Formula, Symmetry, Case, experiment, Theory, Remark, Result
calcium strontium sulfide (CaSr3S4), P4/mmm, -, -, rSCAN, doubtful, electron effective mass 0.42 m_0
SrPdF6, Fm-3m, -, -, HSEsol, -, calculated minimum direct band gap 4.675 eV; G_VRH 19.60 GPa; VRH Young's modulus 52.44 GPa; elastic constant C11 138.4 GPa; elastic constant C12 11.64 GPa; elastic constant C44 6.40 GPa
TiNi2Cu, I-4m2, -, -, HSE06, -, calculated VBM–CBM gap 0.00 eV
Hf-Ir-Cu compound HfIrCu, Cmcm, -1.5% (010) biaxial strain, -, r2SCAN, -, electronic density of states near the Fermi level (within about 0.2 eV) 0.520 states/eV per atom; elastic strain energy 6.483 meV atom⁻¹; mean in-plane stress (negative in compression) -4.446 GPa
magnesium cadmium sulfide (MgCdS2), R3m, "+1% [0001] uniaxial strain, lateral dimensions fixed", -, HSE06, -, calculated VBM–CBM gap 2.92 eV
IrB (iridium monoboride), P63/mmc, -, -, RPA@r²SCAN, -, formation energy from the elements -0.15 eV/atom
Rh-Al compound Rh2Al3, P-3m1, fixed Pt2Al3 cell, -, PBEsol, without LO-TO splitting, ω_max(Γ) 324 cm⁻¹
LuCoH6, R-3m, -, -, BLYP, -, average volume per atom 7.4 Å³/atom
AlPSeS2, C2/m, -, -, PBEsol+D3, doubtful: it includes the strain energy of another functional's geometry, excess enthalpy over a mechanical mixture of C2/m AlPSe3 and C2/m AlPS3 30.55 meV atom⁻¹
LiGaO2 (lithium gallium oxide), R-3m, -, LiGaO2 (Pna21): volume = 10.75 Å³/atom (diffraction), r²SCAN-L, -, average volume per atom 10.8 Å³/atom
NaC2O2, C2/m, -, -, PBEsol, -, "lowest Γ-point phonon frequency excluding acoustic modes (imaginary reported as negative) 83.82 cm⁻¹; relative permittivity εr (electronic contribution, averaged over directions) 2.652; directionally averaged long-wavelength refractive index 1.629"
GaAl3N4, R-3m, -1.5% uniaxial strain along [1-100], "GaAl3N4 (alloy, P63mc): band gap = 5.2 eV (film, doped, 295 K, photoluminescence)", r²SCAN+D3(BJ), -, calculated VBM–CBM gap 3.74 eV
LaFeAl4Ge2, R-3m, -, -, r2SCAN, -, lowest Γ-point phonon frequency excluding acoustic modes (imaginary reported as negative) 90.45 cm⁻¹
tantalum niobium molybdenum carbide (TaNbMo2C2), P3m1, -, -, PBEsol, without LO-TO splitting, ω_max(Γ) 665 cm⁻¹
MgCd3SeTe3, Amm2, -, -, r2SCAN, -, hole effective mass (harmonic mean over directions) 0.291 m_0
Ir-Co-Al-Ga compound IrCo2Al2Ga, I4/mmm, -, -, HSE06, -, electronic density of states near the Fermi level (within about 0.4 eV) 0.294 states/eV per atom; spin polarisation of the electronic states near the Fermi level -15.69 %; highest spin magnetic moment among all atomic sites 1.054 μB
Al2Ga2AsSb3, Pmm2, -, -, HSE12, doubtful: it includes the strain energy of another functional's geometry, excess enthalpy over a mechanical mixture of Pmm2 Ga4AsSb3 and Pmm2 Al4AsSb3 3.052 meV atom⁻¹
strontium iridium germanide (SrIrGe3), I4mm, -, -, PET-OMat-S (machine-learned potential), -, average volume per atom 20.8 Å³/atom
Fe-Al compound Fe7Al2, P-3m1, +2.4% (0001) biaxial strain, -, r²SCAN-L, -, electronic density of states near the Fermi level (within about 0.2 eV) 0.600 states/eV per atom; spin polarisation of the electronic states near the Fermi level -25.34 %; highest spin magnetic moment among all atomic sites 2.466 μB; elastic strain energy 12.94 meV atom⁻¹; mean in-plane stress (negative in compression) 8.556 GPa
Ir-Ni-Cu compound IrNiCu, I4mm, -, -, OFR2, -, formation energy from the elements 0.10 eV/atom
indium aluminum phosphide (InAl4P5), R3m, -, -, PET-OMAD-S (machine-learned potential), -, "elastic constant C44 33.86 GPa; VRH Poisson's ratio 0.287; Vickers hardness HV from an empirical formula 5.892 GPa; aggregate compressional wave velocity VP 6.673 km/s; speed of sound (shear waves, polycrystal) 3.648 km/s; Debye characteristic temperature from elastic data 436.3 K"
Ta-Cu-Al compound TaCu2Al, Fm-3m, -, -, r²SCAN+SOC, -, calculated VBM–CBM gap 0.00 eV
GeSiO4, Cmmm, -, -, PBEsol0, -, calculated minimum direct band gap 5.951 eV
Hf2Cr3Mn, R-3m, +1.2% uniaxial strain along [11-20], -, PBEsol, -, "electronic density of states near the Fermi level (within about 0.2 eV) 0.686 states/eV per atom; elastic strain energy 1.286 meV atom⁻¹; σ (uniaxial, tension positive) 2.481 GPa"